DFT results

CdI2, 2D form; mBEEF; theoretical widest DOS gap near the Fermi level EF 3.016 eV; theoretical gap between the highest occupied and lowest unoccupied levels 3.016 eV
Ca2Ga2O5 (Ima2), Cu_{Ga} defect (6-fold site), on 1 of 8 sublattice sites; DFT-HSE06; theoretical widest DOS gap near the Fermi level EF 2.422 eV; theoretical gap between the highest occupied and lowest unoccupied levels 2.422 eV
FIrS, Ni_{Ir} defect in a sheet, on 1 of 12 sublattice sites; r2SCAN+rVV10; theoretical widest DOS gap near the Fermi level EF 1.261 eV; theoretical gap between the highest occupied and lowest unoccupied levels 0.000 eV
Br2I4Sn3 (P-3m1); MS1; theoretical widest DOS gap near the Fermi level EF 1.871 eV; theoretical gap between the highest occupied and lowest unoccupied levels 1.871 eV
pyrite-type MgO2, Li_{Mg} defect, on 1 of 16 sublattice sites; DFT-r2SCAN; theoretical widest DOS gap near the Fermi level EF 4.470 eV; theoretical gap between the highest occupied and lowest unoccupied levels 0.000 eV [expt.: MgO2 (Pa-3): optical gap 4.41 eV (nanostructure, UV-Vis absorption)]
rhombohedral perovskite AlLaO3, Br_{O} defect, on 1 of 24 sublattice sites; DFT-HSE06; theoretical widest DOS gap near the Fermi level EF 3.867 eV; theoretical gap between the highest occupied and lowest unoccupied levels 0.000 eV [expt.: undoped AlLaO3 (perovskite, R-3c): band gap 5.6 eV]
AsNOTh2 (P3m1); DFT-r2SCAN; theoretical widest DOS gap near the Fermi level EF 1.182 eV; theoretical gap between the highest occupied and lowest unoccupied levels 1.182 eV
Sb3ScSe3Te3 (Cm); DFT (LDA); theoretical widest DOS gap near the Fermi level EF 0.279 eV; theoretical gap between the highest occupied and lowest unoccupied levels 0.279 eV
CaBi2SnO6 (R3), Ti substituting for Sn, 1 in 4; DFT-HSE06; theoretical widest DOS gap near the Fermi level EF 4.098 eV; theoretical gap between the highest occupied and lowest unoccupied levels 4.098 eV
AgInTe2 (I-42d), Fe substituting for In, 1 in 10; DFT-r2SCAN; theoretical widest DOS gap near the Fermi level EF 0.413 eV; theoretical gap between the highest occupied and lowest unoccupied levels 0.413 eV [expt.: undoped AgInTe2 (I-42d): band gap 1.03 eV]
Hg3S6Se2Zn5 (P3m1), neutral Va_{Hg} defect (site 1 of 3), supercell size: 48 atoms; HISS (remark: doubtful: the moment doesn't fit the electron count, so bands are partly filled on this k-mesh); theoretical widest DOS gap near the Fermi level EF 0.964 eV; theoretical gap between the highest occupied and lowest unoccupied levels 0.000 eV; total spin moment per cell 0.999 Bohr magnetons; maximum site-projected spin moment 0.136 Bohr magnetons
Hg2S4SeZn3 (I-4m2), neutral Se_{Hg} defect, supercell size: 30 atoms; optB88-vdW; theoretical widest DOS gap near the Fermi level EF 0.777 eV; theoretical gap between the highest occupied and lowest unoccupied levels 0.777 eV
bridgmanite (MgO3Si); evGW0@r2SCAN; theoretical widest DOS gap near the Fermi level EF 9.502 eV; theoretical gap between the highest occupied and lowest unoccupied levels 9.502 eV [expt.: MgO3Si (enstatite, Pbca): band gap 8.8 eV (300 K, normal-incidence specular reflectance)]
AgBC4N4 (P-43m); DD-RSH-CAM; theoretical widest DOS gap near the Fermi level EF 9.458 eV; theoretical gap between the highest occupied and lowest unoccupied levels 9.458 eV
AuNaO2 (Cmcm), Co_{Au} defect, on 1 of 8 sublattice sites; DD-RSH-CAM; theoretical widest DOS gap near the Fermi level EF 4.476 eV; theoretical gap between the highest occupied and lowest unoccupied levels 4.476 eV; total spin moment per cell 2 Bohr magnetons; maximum site-projected spin moment 2.099 Bohr magnetons
wurtzite GaP, Ir_{Ga} defect, on 1 of 18 sublattice sites; r2SCAN+D3(BJ); theoretical widest DOS gap near the Fermi level EF 0.716 eV; theoretical gap between the highest occupied and lowest unoccupied levels 0.000 eV [expt.: GaP (wurtzite, P63mc): band gap 2.13 eV (nanostructure, 4 K)]
Cd2O5U (C2/c); DFT-HSE06; theoretical widest DOS gap near the Fermi level EF 3.854 eV; theoretical gap between the highest occupied and lowest unoccupied levels 3.854 eV
Cd4HgS4Se (P1), Sb_{S} defect (site 4 of 4), on 1 of 16 sublattice sites; DD-r2SCANH; theoretical widest DOS gap near the Fermi level EF 0.643 eV; maximum site-projected spin moment 0.241 Bohr magnetons
O2Ti-II (Pbcn), Cu_{Ti} defect, 6.25% Cu doping; DFT (LDA); theoretical widest DOS gap near the Fermi level EF 1.915 eV; theoretical gap between the highest occupied and lowest unoccupied levels 0.110 eV [expt.: O2Ti (Pbcn): band gap 3.18 eV (powder, nanostructure, valence-loss EELS and UV-VIS diffuse reflectance)]
Nb4O12V (P1), Ti_{Nb} defect (site 2 of 4), on 1 of 8 sublattice sites; DFT-HSE06; theoretical widest DOS gap near the Fermi level EF 2.643 eV; theoretical gap between the highest occupied and lowest unoccupied levels 2.643 eV; total spin moment per cell 1 Bohr magnetons; maximum site-projected spin moment 0.809 Bohr magnetons
Ga6NP5 (C222); HISS; theoretical widest DOS gap near the Fermi level EF 2.055 eV; theoretical gap between the highest occupied and lowest unoccupied levels 2.055 eV
Hf2NbO8Sc (C2); DFT-r2SCAN; theoretical widest DOS gap near the Fermi level EF 3.683 eV; theoretical gap between the highest occupied and lowest unoccupied levels 3.683 eV
Cd7Se6Te (R3m); DFT-HSE06; theoretical widest DOS gap near the Fermi level EF 0.817 eV; theoretical gap between the highest occupied and lowest unoccupied levels 0.817 eV
BaMoO4 (I41/amd), W_{Mo} defect, on 1 of 8 sublattice sites; DD-RSH-CAM; theoretical widest DOS gap near the Fermi level EF 7.783 eV; theoretical gap between the highest occupied and lowest unoccupied levels 7.783 eV [expt.: BaMoO4 (I41/a): optical gap 4.43 eV (at an unstated temperature, by optical absorption, on a single crystal)]